At the LDA (VWN) level, a (001)-oriented surface of tetragonal Hf3C2N (I4/mmm, No. 139) (13.7-Å-thick slab) shows a N(E) within ~0.2 eV of EF of 0.165 states/eV per atom.
At the PBEsol level, a neutral O-site vacancy (V_O) (site 4 of 4) in monoclinic HfSn3O8 (P2/m, No. 10) (24 atoms per supercell, pure elements as reference) (remark: doubtful: it includes the strain energy of another functional's geometry) shows an energy of formation of 4.18 eV.
According to rev-vdW-DF2, monoclinic Pt2SSeTe2 (Pm, No. 6) has a lattice parameter a of 4.984 Å, a b of 3.897 Å and a c of 6.747 Å.
According to PBE, FePt2Ni (C2/m) has a N(E) within ~0.4 eV of EF of 0.933 states/eV per atom, a spin polarization near the Fermi level of -47.78 % and a largest local magnetic moment (spin contribution) of 3.176 μ_B.
According to r2SCAN, Zn substituting for Ga (next to 1 As and 3 Sb) in Ga2AlAs2Sb (P3m1) (12.5% Zn) has a lattice parameter a of 4.091 Å, a c of 10.20 Å, a mean dopant-site bond length (CN = 4) of 2.531 Å and a volume change per atom of -0.660 %.
At the TPSS level, a neutral B interstitial in rock-salt ZrN (Fm-3m) (32-atom cell, N-rich) (remark: doubtful: it includes the strain energy of another functional's geometry) shows an energy of formation of 3.92 eV.
According to PBE, a (010)-oriented surface of monoclinic ScGaAl2N4 (Cm, No. 8) (8.1-Å-thick slab) has a γ_surf of 1.55 J/m^2.
According to PET-MAD-S 1.6 (machine-learned potential), a neutral native B interstitial (B_i) in tetragonal Mo3B2 (P4/mbm, No. 127) (B-rich limit, 30-atom supercell) has an energy of formation of 2.29 eV.
At the PBEsol level, orthorhombic ordered NiGe0.5Si0.5 (Pmm2, No. 25) (remark: doubtful: it includes the strain energy of another functional's geometry) shows a formation enthalpy of -0.36 eV/atom.
At the PBE level, tetragonal Mn2CoNiAl2Si2 (P-4m2, No. 115) shows a V/N of 11.3 Å³/atom.
According to PBEsol, a neutral Al-site vacancy (V_Al) (3-fold site) in monoclinic Al2CS (Cm, No. 8) ((11-20) biaxial strain ε = -1.6% (indexed on the ordered crystal's axes), 32 atoms per cell, elemental reference states) has an energy of formation of 6.14 eV.
According to RPBE, the (001) surface of stishovite (SiO2) (P42/mnm) (5.4 Å film) has an E_vac − E_CBM of 3.64 eV. In the lab, SiO2 (amorphous) shows an electron affinity of 0.9 eV (298 K).
According to MACE-MPA-0 (machine-learned potential), a (010)-oriented surface of orthorhombic In2GaPAs2 (Imm2, No. 44) (4.2-Å-thick slab) has a γ_surf of 0.44 J/m^2.
At the CHGNet 0.3.0 (machine-learned potential) level, rhombohedral CoNiZrTiO6 (R3, No. 146) shows a GH of 39.26 GPa, an isotropic Young's modulus in the Voigt–Reuss–Hill (VRH) scheme of 105.9 GPa, an elastic stiffness c11 of 197.6 GPa, an elastic stiffness c12 of 112.3 GPa, an elastic stiffness c13 of 78.79 GPa and an elastic stiffness c33 of 144.3 GPa.
At the PBEsol level, the (010) surface of CdZnSe2 (Pmc21) (7.2 Å film) shows an ionisation energy of 5.63 eV.
According to r2SCAN, SnO2 (P3221) has a V/N of 16.6 Å³/atom. In the lab, SnO2 (P42/mnm) shows a volume of 11.91 Å³/atom (diffraction).
According to HSE06@PBE, a 2D sheet of monoclinic ordered Hf0.5Zr0.5O2 (C2/m, No. 12) (1-layer-thick film) has an E_vac − E_CBM of 2.63 eV.
According to PET-MAD-S 1.6 (machine-learned potential), hexagonal Pt6GeGa2 (P-6, No. 174) has a GH of 23.49 GPa, an isotropic Young's modulus in the Voigt–Reuss–Hill (VRH) scheme of 67.50 GPa, an elastic stiffness c11 of 203.7 GPa, an elastic stiffness c12 of 187.0 GPa, an elastic stiffness c13 of 159.2 GPa and an elastic stiffness c33 of 197.2 GPa.
According to PBEsol, monoclinic Fe3Co2Ni (P2/m, No. 10) has a net magnetization of 1.98 μB/atom.
According to LDA, a sheet of 2H-SnS2 (P-3m1) (1 layer) has an ionisation energy of 6.88 eV. As measured, SnS2 (P-3m1) has an ionisation energy of 6.54 eV.
At the rigid-ion Morse (force field) level, orthorhombic Ba3SrSn4O12 (Pmm2, No. 25) (remark: doubtful) shows a GH of 91.88 GPa, an isotropic Young's modulus in the Voigt–Reuss–Hill (VRH) scheme of 229.9 GPa, a highest zone-center phonon frequency of the computed cell of 833.8 cm^-1, a ΔE_mix vs. Imma SrSnO3 and Imma BaSnO3 of 1.937 meV/atom, a polycrystalline Poisson's ratio ν (Hill average) of 0.251 and an aggregate compressional wave velocity VP of 6.301 km/s.
At the RPBE level, a (110) film of CoFe (about 8 Å thick, with Ga for the outermost Fe) shows a net magnetization of 1.31 μB/atom.
At the BLYP level, B2 NiMn (Pm-3m, No. 221) shows a N(E) within ~0.2 eV of EF of 0.764 states/eV per atom, a spin polarization near the Fermi level of -68.86 % and a largest local magnetic moment (spin contribution) of 3.352 μ_B.
At the r2SCAN level, a (11-20)-oriented surface of trigonal MgCd2O3 (P3m1, No. 156) (3.5-Å-thick slab) shows an E_vac − E_CBM of 3.57 eV.